Computed values

At the DFT-PBEsol level, the CuAg2Co (110) surface (P4mm, No. 99) (7.7 Å slab) shows a DOS within ~0.2 eV of EF of 0.766 states/eV per atom, a spin polarization P close to the Fermi level of -63.86 % and a maximum local spin moment of 1.808 μB. According to HSE06@PBE, the m-HfO2 (010) surface (10.3 Å slab) has a calculated lowest direct bandgap of 3.277 eV. As measured, bulk HfO2 (monoclinic, P21/c) has a smallest direct gap of 5.61 eV (powder, 300 K, diffuse reflectance).